Calculated properties

r2SCAN predicts that spinel Co3S4 (+1.5% uniaxial deformation along [001]) has an average volume per atom of 14.2 Å3/atom. When unstrained Co3S4 (Fd-3m) is measured, the volume is 14.91 Å³/atom (diffraction).
PBEsol predicts that Au3AgCuIn in P-6m2 (at 2.5 GPa) has an average volume per atom of 16.6 Å3/atom.